Computed values

ordered Cd0.5Zn0.5O in No. 156 by RPBE (remark: doubtful: the gap is so narrow that the bands may be crossed or inverted) => calculated band gap 0.13 eV
wurtzite-derived magnesium germanium nitride, (100) slab, 13.7 Å film by WC => ionization energy 4.60 eV
In4As3Sb in P-43m by DFT-LDA => shear modulus (Hill average) 25.47 GPa, Young's modulus (Hill average) 66.29 GPa, elastic constant C11 78.22 GPa, elastic constant C12 44.30 GPa, elastic constant C44 33.45 GPa, Poisson's ratio (Hill average) 0.301
ScInO3 in R-3 by HSEsol => calculated widest gap near the Fermi level 4.732 eV, calculated gap between filled and empty levels 4.732 eV
Au1 Cu2 in No. 164, neutral antisite Cu on the Au sublattice (Cu_Au), 27-atom cell by GGA-PBE => mean outward shift of the defect site's first shell of neighbours -0.047 Å, largest shift of a host atom 0.053 Å
HfPt2Se6 in P-3m1, neutral Pt vacancy, 36-atom cell by r²SCAN+rVV10 => density of states within about 0.4 eV of the Fermi level 0.205 states/eV per atom
Pb1 S1 Se1 Sn1 in No. 160, (11-20) slab, 6.3 Å film by HSE => ionization energy 4.43 eV
Au1 In1 Se1 Te1 in No. 160 by GGA-PBE => density of states within about 0.4 eV of the Fermi level 0.259 states/eV per atom
A-type yttrium oxide, N-for-O substitution (N_O) (6-fold site), 5.56% N by GGA-PBEsol => calculated widest gap near the Fermi level 2.957 eV, calculated gap between filled and empty levels 0.080 eV; vs lab value: undoped Y2O3 (Ia-3): band gap = 5.5 eV
titanium disulfide in No. 164, 2D form, 4 layers by PBE+D3(BJ) => density of states within about 0.2 eV of the Fermi level 0.162 states/eV per atom
silver gallium oxide in No. 156 by MACE-MPA-0 (machine-learned potential) => volume 13.9 Å³/atom; vs lab value: AgGaO2 (Pna21): volume = 13.59 Å³/atom (293 K, diffraction)
Se4 Ta1 W1 in No. 8, 2D form, 2 layers by PBE+D3(BJ) => mean distance to the nearest neighbour 2.554 Å, height between the outermost atoms 9.690 Å, mean spacing of the layers 6.278 Å
ordered Sc0.6Al0.1In0.3N in No. 38 by mBJ => mean electron effective mass 0.44 m_e
W2ReMoO8, sheet by GGA-PBEsol => work function 4.93 eV
B3 P1 Sb2 in No. 156, neutral Sb vacancy (V_Sb) (site 1 of 2), under +1% of biaxial strain in the (0001) plane ({111} on the underlying cubic axes), 54-atom cell by GGA-PBEsol => net spin moment of the cell 0.980 μB, largest spin moment on one atom 0.186 μB
ordered Hf0.25Ti0.75S2 in No. 164 by GGA-PBE => density of states within about 0.4 eV of the Fermi level 0.172 states/eV per atom